Calculated properties

Calculations on NbWS2Se2 in Pm with r2SCAN+D3(BJ) yield a theoretical band gap E_g of 0.00 eV.
Calculations on Hf3ZrRu4 in Pmmm, No. 47 with PET-OMAD-S (machine-learned potential) yield a cell volume per atom of 16.6 Å³/atom.
Calculations on W3CrO12 in Cm, No. 8 (pressure: 5 GPa) with rev-vdW-DF2 yield a theoretical band gap E_g of 1.09 eV.
With PET-MAD-S 1.6+D3(BJ) (machine-learned potential), we obtain for CO2 in Pnma a cell volume per atom of 14.2 Å³/atom. Measurements on CO2 (Pa-3) find a volume of 14.82 Å³/atom (150 K, diffraction).
Calculations on Fe2CoNi in P4/mmm (-1.5% biaxial strain in the (110) plane) with LDA (VWN) yield a near-Fermi-level density of states (DOS, window half-width ≈ 0.2 eV) of 1.179 states/eV per atom, a mean Fermi velocity ⟨v_F⟩ of 2.368 10⁵ m/s, a spin polarization P close to the Fermi level of -72.71 % and a largest atomic spin magnetic moment of 2.584 μ_B.
With r2SCAN, we obtain for Sn4Pb2S3Te3 in P3m1, No. 156 a cell volume per atom of 29.0 Å³/atom.
With HSEsol, we obtain for 1T-VSe2 in P-3m1 (at 1.5 GPa) a theoretical band gap E_g of 0.00 eV.
With r2SCAN, we obtain for Ta5Mn4Ir in P4/mmm, No. 123 (+2.4% uniaxial deformation along [110], cell otherwise fixed) (remark: doubtful: the average over energy may be far from the value at the Fermi level itself, and can even change the other way) a near-Fermi-level density of states (DOS, window half-width ≈ 0.2 eV) of 0.590 states/eV per atom.
With PBEsol, we obtain for MnP-type PdSi (pressure: 3 GPa) a cell volume per atom of 14.3 Å³/atom. As measured, PdSi (Pnma) at ambient pressure has a volume of 14.51 Å³/atom (diffraction).
Calculations on Cs2RbTl3I6 in C2/m, No. 12 ((001)-plane biaxial strain: -1.2%) with r2SCAN yield a cell volume per atom of 49.4 Å³/atom.
Calculations on KAuSe2O8 in P-1, No. 2 with PBEsol yield a cell volume per atom of 18.3 Å³/atom.
Calculations on LaYFe2CSi2 in Cm with HSE06 yield a cell volume per atom of 16.2 Å³/atom.
With PBEsol, we obtain for Mg3Hg3S2Te4 in P3m1, No. 156 a cell volume per atom of 30.5 Å³/atom.
Calculations on Mg2Cd3S4Se in I-4m2, No. 119 with PBEsol (remark: without LO-TO splitting) yield a highest Γ-point phonon frequency of 358 1/cm.
With OFR2, we obtain for SnSTe in Pmna, No. 53 (remark: doubtful: a label or description may not fit the structure that was computed) a near-Fermi-level density of states (DOS, window half-width ≈ 0.4 eV) of 0.184 states/eV per atom.
With MACE-MPA-0 (machine-learned potential), we obtain for MnFe3Co2Ni2 in Amm2 (remark: without LO-TO splitting) a highest Γ-point phonon frequency of 240 1/cm.
With r2SCAN, we obtain for In4GaP5 in R-3m, No. 166 a ΔH_f of -0.07 eV per atom.
With LDA, we obtain for CuZnO2 in Pmmn, No. 59 a theoretical band gap E_g of 0.00 eV.
Calculations on Sr2SnTe3 in P-3m1, No. 164 with evGW0@PBEsol yield a theoretical smallest valence-to-conduction band gap at the same k-point of 2.046 eV.
Calculations on Cu2CdSiTe4 in Aem2, No. 39 with B3PW91 yield a median ħω of optical transitions of 4.870 eV.
Calculations on CsVCl3 in P63/mmc, No. 194 ((0001)-plane biaxial strain: +1%) with vdW-DF2 (remark: doubtful: the run may have ended in a false, metastable or unconverged electronic or spin state) yield a magnetization M of 0.45 μB per atom.
With MACE-MPA-0 (machine-learned potential), we obtain for Y6HgIn5 in Cmmm, No. 65 a bulk modulus of 60 GPa.
Calculations on CaAuGa6 in P4/mmm, No. 123 (pressure: 5 GPa) with MS2 yield a near-Fermi-level density of states (DOS, window half-width ≈ 0.2 eV) of 0.233 states/eV per atom.
With HSE06@PBE, we obtain for CdInBr3 in Pnma, No. 62 a theoretical band gap E_g of 2.80 eV.
Calculations on W2Ir3Co3 in Pm, No. 6 with PET-OMat-S (machine-learned potential) (remark: without LO-TO splitting) yield a highest Γ-point phonon frequency of 246 1/cm.
With MACE-MPA-0 (machine-learned potential), we obtain for Cr4Al3 in I4/mmm (+1.6% biaxial strain in the (001) plane) a strain energy per atom of 5.138 meV per atom and a half-trace of the in-plane stress tensor (compression negative) of 3.918 GPa.
With HSE06, we obtain for Au6Cu2Zn in Fmmm (remark: doubtful: it relaxed to a cell whose proportions differ from the given one's by over 8%) a ΔH_f of -0.11 eV per atom.
Calculations on CrPd2Ag in P4/mmm (at 8 GPa) with PBEsol+SOC yield a magnetization M of 0.83 μB per atom.
With rVV10, we obtain for C12H16CdN2S8 in C2/m, No. 12 ((010)-plane biaxial strain: -1.6%) a strain energy per atom of 0.629 meV per atom and a half-trace of the in-plane stress tensor (compression negative) of -0.458 GPa.
With WC, we obtain for SrRh2SiGe in I4mm, No. 107 (remark: doubtful: it includes the strain energy of another functional's geometry) an energy relative to the Cm phase of -5.13 meV per atom.
With MACE-MPA-0 (machine-learned potential), we obtain for a sheet of TaS2 (-2.4% uniaxial strain in its plane, at right angles to a shortest lattice vector) a strain energy per atom of 4.625 meV per atom and an in-plane uniaxial stress (+ tensile, − compressive) of -1.923 N/m.
Calculations on C6H8N10O10 in P-1, No. 2 with HSE06+D3 yield a unit-cell edge length a of 6.683 angstrom, a length of lattice vector b of 6.758 angstrom, a lattice parameter c of 8.186 angstrom, a ρ_calc of 1.841 g/cm^3, a mean distance to the closest neighbouring atom of 1.202 angstrom and a minimum first-shell coordination distance d_min of H of 1.020 angstrom. Experimentally, C6H8N10O10 (P-1) has a = 6.713, b = 6.77, c = 8.138 Å (173 K, X-ray diffraction, on the paper's own axes).